Crystal  Symmetry  System  Functional  Remark  Result  observed
NiAs-type ScTe  P63/mmc  -  DFT-r2SCAN  -  resistivity times mean free path, ρλ (mean over directions) 19.77 10⁻¹⁶ Ω m²; resistivity times mean free path, ρλ (in the basal plane) 27.37 10⁻¹⁶ Ω m²; resistivity times mean free path, ρλ (along c) 12.72 10⁻¹⁶ Ω m²; Poisson's ratio (Hill average) 0.265; longitudinal speed of sound in a polycrystal 4.584 km/s; transverse speed of sound in a polycrystal 2.594 km/s  -
α-Ti  No. 194  (0001) biaxial strain, ε_∥ = -3.6%, ε_⊥ = 0  DFT-r2SCAN  doubtful  electron-phonon coupling constant λ 0.499  unstrained Ti (hcp, P63/mmc): electron–phonon coupling constant = 0.38
lead niobium oxide (PbNb₂O₆)  No. 162  -  PET-OMAD-S (machine-learned potential)  -  shear modulus (Hill average) 38.59 GPa; Young's modulus (Hill average) 101.8 GPa; elastic constant C11 211.9 GPa; elastic constant C12 116.4 GPa; elastic constant C13 54.22 GPa; elastic constant C33 88.45 GPa  PbNb2O6 (Amm2): Young's modulus = 45 GPa (ceramic, 298 K, longitudinal direction, ultrasonic frequency, approximate)
ordered Ba₀.₈₇₅Sr₀.₁₂₅  No. 225  -  DFT-PBEsol  -  formation energy 0.0 eV/atom  -
cubic LaH₂  -  -  DFT-PBEsol  -  electron-phonon coupling constant λ 0.197; electrons' mean free path at 300 K 10.53 nm  -
Ga₃PSb₂  No. 44  -  DFT-PBEsol  -  volume 25 Å³/atom  -
B₂AsSb  No. 115  +1% isotropic strain within the (100) plane  DFT-PBEsol  -  shear modulus (Hill average) 100.2 GPa; Young's modulus (Hill average) 231.4 GPa; energy relative to the unstrained cell 2.817 meV/atom; mean in-plane stress, positive in tension 2.912 GPa; Poisson's ratio (Hill average) 0.155  -
ordered Sc₀.₅In₀.₅N  No. 160  +0.8% isotropic strain within the (0001) plane  DFT-PBEsol  -  lattice constant a 3.515 Å; lattice constant c 16.77 Å; density 5.214 g/cm³; mean distance to the nearest neighbour 2.106 Å; shortest distance from N to its first shell of neighbours 2.074 Å; longest distance from N to its first shell of neighbours 2.173 Å  -
TaW₃ intermetallic  No. 123  -  DFT-PBEsol  -  density of states within about 0.2 eV of the Fermi level 0.366 states/eV per atom; mean Fermi velocity 7.723 10⁵ m/s; Drude plasma energy (mean over directions) 7.286 eV; Drude plasma energy (in the basal plane) 7.287 eV; Drude plasma energy (along c) 7.283 eV; resistivity times mean free path, ρλ (mean over directions) 8.939 10⁻¹⁶ Ω m²  -
Cs3KF4  Pm-3m  -  DFT-PBE  -  electron effective mass 0.47 m_e  -
SrMg₂Bi₂ intermetallic  No. 164  -  DFT-PBEsol  -  volume 31 Å³/atom  -
3C-SiC  -  +0.5% isotropic strain within the (001) plane  DFT-PBEsol  -  volume 10 Å³/atom  unstrained SiC (F-43m): volume = 10.35 Å³/atom (diffraction)
wurtzite BP  No. 186  +1% isotropic strain within the (0001) plane  GFN1-xTB (tight binding)  -  energy relative to the unstrained cell 3.119 meV/atom; mean in-plane stress, positive in tension 4.100 GPa  -
TlBiS2  R-3m  -  revPBE  -  electron effective mass 0.15 m_e  -
ScInAlN3  P3m1  -  DFT-PBEsol  -  hole mass (harmonic mean over directions) 0.696 m_e; shear modulus (Hill average) 127.2 GPa; Young's modulus (Hill average) 318.3 GPa; elastic constant C11 405.1 GPa; elastic constant C12 134.3 GPa  -
platinum gallium phosphide (Pt₅GaP)  No. 123  -  DFT (LDA)  -  volume 15 Å³/atom  -
InB3N4  P-43m  -  DFT-r2SCAN  -  volume 8 Å³/atom  -
mercury zinc sulfide (HgZn₂S₃)  No. 156  -  PET-OMAD-S (machine-learned potential)  -  lowest optical phonon at the zone centre (negative if imaginary) 33.66 cm⁻¹  -
Pt3Al  I4/mcm  -  DFT-PBEsol  -  density of states within about 0.4 eV of the Fermi level 0.519 states/eV per atom; shear modulus (Hill average) 88.29 GPa; Young's modulus (Hill average) 237.0 GPa; elastic constant C11 400.8 GPa; elastic constant C12 147.1 GPa; elastic constant C13 206.2 GPa  -
CuAu-ordered InGaP2  P-4m2  -  DFT-PBEsol  -  bulk modulus 74 GPa  -
Be  No. 194  at 2.5 GPa  DFT-PBE  -  density of states within about 0.2 eV of the Fermi level 0.049 states/eV per atom  -
antifluorite Rb2S  Fm-3m  -0.8% biaxial strain in the (001) plane  DFT-PBEsol  -  longitudinal speed of sound in a polycrystal 3.139 km/s; transverse speed of sound in a polycrystal 1.632 km/s; elastic Debye temperature 163.4 K  -
ordered Sc₀.₅Ga₀.₅N  No. 156  +1% isotropic strain within the (0001) plane  DFT-PBEsol  -  shear modulus (Hill average) 57.20 GPa; Young's modulus (Hill average) 152.1 GPa; elastic constant C11 251.5 GPa; elastic constant C12 117.3 GPa; elastic constant C13 117.1 GPa  -
cesium gold selenide (CsAu₃Se₂)  No. 164  -  WC  doubtful: it includes the strain energy of another functional's geometry  formation energy -0.4 eV/atom  -